DFT results

CoNi2Cu (space group P4mm), -1% biaxial strain in the (001) plane | PBE | N(E) within ~0.2 eV of EF 1.111 states/eV per atom | mean Fermi velocity ⟨vF⟩ 2.588 10⁵ m/s | near-EF spin polarization -64.39 % | maximum atom-resolved spin moment 1.699 Bohr magnetons | strain energy 1.663 meV atom⁻¹ | direction-averaged in-plane stress σip (positive for tension) -2.324 GPa
NbScSe2Te2 (space group P-6m2, hexagonal), lattice fixed to that of YNbSe2Te2 | r2SCAN+D3(BJ) | N(E) within ~0.2 eV of EF 0.968 states/eV per atom
TiWO5 (space group Amm2), -1.6% uniaxial strain along [010] | LDA | N(E) within ~0.2 eV of EF 0.094 states/eV per atom | strain energy 3.425 meV atom⁻¹ | uniaxial stress σ (positive in tension) -5.052 GPa
WC (space group R3m), -1.2% biaxial strain in the (0001) plane | LDA | N(E) within ~0.2 eV of EF 0.392 states/eV per atom | mean Fermi velocity ⟨vF⟩ 4.668 10⁵ m/s | strain energy 6.240 meV atom⁻¹ | direction-averaged in-plane stress σip (positive for tension) -9.028 GPa
SnCuO2 (space group P4/nmm, tetragonal) | SCAN | N(E) within ~0.2 eV of EF 0.343 states/eV per atom
Ti3NiSi4 (space group Pm), +0.5% uniaxial strain along [010] | r2SCAN | N(E) within ~0.2 eV of EF 0.534 states/eV per atom
stannite Cu2MnSnS4 (space group I-42m), +0.75% biaxial strain in the (100) plane | WC | N(E) within ~0.2 eV of EF 0.104 states/eV per atom | near-EF spin polarization 17.07 % | maximum atom-resolved spin moment 4.252 Bohr magnetons [experimental value: unstrained Cu2MnSnS4 (I-42m): ordered moment = 4.28 μB (single crystal, for Mn, 2 K, single-crystal neutron diffraction)]
Ir2PtCoSi4 (space group Pm, monoclinic) | PBE | N(E) within ~0.2 eV of EF 0.269 states/eV per atom
Nb2WHf2N5 (space group Immm, orthorhombic) | PBEsol | N(E) within ~0.2 eV of EF 0.404 states/eV per atom
Al4NPSb2 (space group R3m, rhombohedral), under 2 GPa | PBEsol | N(E) within ~0.2 eV of EF 0.219 states/eV per atom
Ni (space group Fm-3m, cubic) | PBEsol | N(E) within ~0.2 eV of EF 1.648 states/eV per atom | mean Fermi velocity ⟨vF⟩ 2.845 10⁵ m/s | near-EF spin polarization -79.27 % | maximum atom-resolved spin moment 0.616 Bohr magnetons [experimental value: ordered moment = 0.6 μB (for Ni, reduced to saturation at 0 K)]
ZnPtTaLu (space group P4mm, tetragonal), lattice fixed to that of ZrTaPtZn | PBEsol | N(E) within ~0.2 eV of EF 0.802 states/eV per atom | mean Fermi velocity ⟨vF⟩ 3.876 10⁵ m/s